BaCu2F8 (C2) by DFT (r2SCAN) → highest phonon frequency 690 cm-1, highest longitudinal phonon frequency at gamma 686 cm-1, mean phonon frequency 276 cm-1, Debye temperature of the mean phonon frequency 529 K, widest phonon gap 151 cm-1, zero point energy 51.2 meV/atom
MnSn(PO4)2 (P21/m) by r²SCAN+U → highest phonon frequency 1283 cm-1, highest longitudinal phonon frequency at gamma 1281 cm-1, mean phonon frequency 483 cm-1, Debye temperature of the mean phonon frequency 926 K, widest phonon gap 183 cm-1, zero point energy 89.8 meV/atom
Ba6Te5Se (C2/m) by r²SCAN+rVV10 → highest phonon frequency 147 cm-1, highest longitudinal phonon frequency at gamma 147 cm-1, mean phonon frequency 84 cm-1, Debye temperature of the mean phonon frequency 161 K, widest phonon gap 0 cm-1, zero point energy 15.6 meV/atom
Ca2NbMoO6 (P21/c) by r²SCAN+U → highest phonon frequency 775 cm-1, mean phonon frequency 339 cm-1, Debye temperature of the mean phonon frequency 650 K, widest phonon gap 96 cm-1, zero point energy 63.0 meV/atom, isochoric specific heat at 298 K 0.538 J/(g K)
Ba3Mo2O9 (R-3c) by DFT (r2SCAN) → highest phonon frequency 845 cm-1, mean phonon frequency 319 cm-1, Debye temperature of the mean phonon frequency 612 K, widest phonon gap 110 cm-1, zero point energy 59.3 meV/atom, isochoric specific heat at 298 K 0.370 J/(g K)
Na2AuSb (Cmcm) by r²SCAN+rVV10 → highest phonon frequency 212 cm-1, highest longitudinal phonon frequency at gamma 211 cm-1, mean phonon frequency 111 cm-1, Debye temperature of the mean phonon frequency 214 K, widest phonon gap 0 cm-1, zero point energy 20.7 meV/atom
YNiSn (Pnma) by DFT (r2SCAN) → highest phonon frequency 214 cm-1, mean phonon frequency 137 cm-1, Debye temperature of the mean phonon frequency 263 K, widest phonon gap 0 cm-1, zero point energy 25.5 meV/atom, isochoric specific heat at 298 K 0.270 J/(g K)
Sr(OH)I (Pnma) by DFT (r2SCAN) → highest phonon frequency 3773 cm-1, highest longitudinal phonon frequency at gamma 3773 cm-1, mean phonon frequency 521 cm-1, Debye temperature of the mean phonon frequency 1000 K, widest phonon gap 3153 cm-1, zero point energy 96.9 meV/atom
PbUO4 (Pbcm) by DFT (r2SCAN) → highest phonon frequency 793 cm-1, highest longitudinal phonon frequency at gamma 793 cm-1, mean phonon frequency 266 cm-1, Debye temperature of the mean phonon frequency 509 K, widest phonon gap 54 cm-1, zero point energy 49.4 meV/atom
B1 ScS by DFT (r2SCAN) → highest phonon frequency 332 cm-1, mean phonon frequency 222 cm-1, Debye temperature of the mean phonon frequency 427 K, widest phonon gap 96 cm-1, zero point energy 41.4 meV/atom, isochoric specific heat at 298 K 0.582 J/(g K)
HfGeSe (P4/nmm) by DFT (r2SCAN) (remark: may be too low, without LO-TO splitting) → highest phonon frequency 245 cm-1
Cd2SnAs4 (Pnma) by r²SCAN+rVV10 → highest phonon frequency 262 cm-1, mean phonon frequency 139 cm-1, Debye temperature of the mean phonon frequency 267 K, widest phonon gap 18 cm-1, zero point energy 25.9 meV/atom, isochoric specific heat at 298 K 0.259 J/(g K)
ordered Zr0.75Ti0.25S2 (R-3m) by r²SCAN+rVV10 → highest phonon frequency 362 cm-1, highest longitudinal phonon frequency at gamma 359 cm-1, mean phonon frequency 219 cm-1, Debye temperature of the mean phonon frequency 421 K, widest phonon gap 0 cm-1, zero point energy 40.8 meV/atom
Ca2CrN3 (P-1) by DFT (r2SCAN) → highest phonon frequency 939 cm-1, highest longitudinal phonon frequency at gamma 938 cm-1, mean phonon frequency 375 cm-1, Debye temperature of the mean phonon frequency 719 K, widest phonon gap 113 cm-1, zero point energy 69.8 meV/atom
Ca3SeS2 (P-3m1) by DFT (r2SCAN) → highest phonon frequency 333 cm-1, highest longitudinal phonon frequency at gamma 333 cm-1, mean phonon frequency 184 cm-1, Debye temperature of the mean phonon frequency 353 K, widest phonon gap 0 cm-1, zero point energy 34.2 meV/atom
Ta3W(PO4)6 (R3) by r²SCAN+U → highest phonon frequency 1282 cm-1, mean phonon frequency 503 cm-1, Debye temperature of the mean phonon frequency 966 K, widest phonon gap 269 cm-1, zero point energy 93.6 meV/atom, isochoric specific heat at 298 K 0.420 J/(g K)
MgTaV2O6 (P1) by r²SCAN+U → highest phonon frequency 719 cm-1, highest longitudinal phonon frequency at gamma 719 cm-1, mean phonon frequency 375 cm-1, Debye temperature of the mean phonon frequency 719 K, widest phonon gap 15 cm-1, zero point energy 69.7 meV/atom
BaMn2P2 (I4/mmm) by DFT (r2SCAN) → highest phonon frequency 335 cm-1, highest longitudinal phonon frequency at gamma 335 cm-1, mean phonon frequency 188 cm-1, Debye temperature of the mean phonon frequency 360 K, widest phonon gap 54 cm-1, zero point energy 34.9 meV/atom; vs lab value: Debye temperature 348 K (ThCr2Si2-type tetragonal, single crystal, calorimetric, low-temperature heat capacity)
Mg5(BO3)3F (Pnma) by DFT (r2SCAN) → highest phonon frequency 1423 cm-1, highest longitudinal phonon frequency at gamma 1423 cm-1, mean phonon frequency 522 cm-1, Debye temperature of the mean phonon frequency 1002 K, widest phonon gap 229 cm-1, zero point energy 97.1 meV/atom
SrCoIrO6 (P312) by r²SCAN+U (remark: may be too low, without LO-TO splitting) → highest phonon frequency 738 cm-1
SrIrGe3 (I4mm) by DFT (r2SCAN) → highest phonon frequency 250 cm-1, mean phonon frequency 140 cm-1, Debye temperature of the mean phonon frequency 269 K, widest phonon gap 0 cm-1, zero point energy 26.1 meV/atom, isochoric specific heat at 298 K 0.240 J/(g K)
Er4Ir7Ge6 (Im-3m) by DFT (r2SCAN) → highest phonon frequency 256 cm-1, mean phonon frequency 150 cm-1, Debye temperature of the mean phonon frequency 287 K, widest phonon gap 23 cm-1, zero point energy 27.9 meV/atom, isochoric specific heat at 298 K 0.165 J/(g K)
Ag2GaAlSe4 (I-4) by r²SCAN+rVV10 → highest phonon frequency 373 cm-1, highest longitudinal phonon frequency at gamma 373 cm-1, mean phonon frequency 156 cm-1, Debye temperature of the mean phonon frequency 300 K, widest phonon gap 83 cm-1, zero point energy 29.1 meV/atom
NH3 (P213) by r²SCAN+rVV10 → highest phonon frequency 3520 cm-1, highest longitudinal phonon frequency at gamma 3520 cm-1, mean phonon frequency 1382 cm-1, Debye temperature of the mean phonon frequency 2651 K, widest phonon gap 1643 cm-1, zero point energy 257.0 meV/atom; vs lab value: Debye temperature 210 K (solid, calorimetric, from low-temperature heat capacity)
ErPdTl (P-62m) by DFT (r2SCAN) → highest phonon frequency 159 cm-1, mean phonon frequency 92 cm-1, Debye temperature of the mean phonon frequency 177 K, widest phonon gap 0 cm-1, zero point energy 17.2 meV/atom, isochoric specific heat at 298 K 0.154 J/(g K)
Sm2SiO4Te (Pbcm) by DFT (r2SCAN) → highest phonon frequency 970 cm-1, highest longitudinal phonon frequency at gamma 963 cm-1, mean phonon frequency 351 cm-1, Debye temperature of the mean phonon frequency 674 K, widest phonon gap 235 cm-1, zero point energy 65.3 meV/atom
BaRu3O9 (P21/m) by DFT (r2SCAN) (remark: has imaginary modes; may be too low, without LO-TO splitting) → highest phonon frequency 727 cm-1
Sr2VN3 (Cmce) by DFT (r2SCAN) → highest phonon frequency 972 cm-1
SrCa2S3 (Immm) by DFT (r2SCAN) → highest phonon frequency 333 cm-1, highest longitudinal phonon frequency at gamma 333 cm-1, mean phonon frequency 185 cm-1, Debye temperature of the mean phonon frequency 355 K, widest phonon gap 0 cm-1, zero point energy 34.4 meV/atom
Sr3MnN3 (Cmcm) by DFT (r2SCAN) → highest phonon frequency 752 cm-1, highest longitudinal phonon frequency at gamma 745 cm-1, mean phonon frequency 273 cm-1, Debye temperature of the mean phonon frequency 523 K, widest phonon gap 186 cm-1, zero point energy 50.7 meV/atom
Zn3CrN4 (Pmn21) by DFT (r2SCAN) → highest phonon frequency 864 cm-1, highest longitudinal phonon frequency at gamma 864 cm-1, mean phonon frequency 386 cm-1, Debye temperature of the mean phonon frequency 740 K, widest phonon gap 118 cm-1, zero point energy 71.7 meV/atom
ZnMn3F8 (C222) by r²SCAN+U → highest phonon frequency 483 cm-1, highest longitudinal phonon frequency at gamma 483 cm-1, mean phonon frequency 245 cm-1, Debye temperature of the mean phonon frequency 471 K, widest phonon gap 0 cm-1, zero point energy 45.6 meV/atom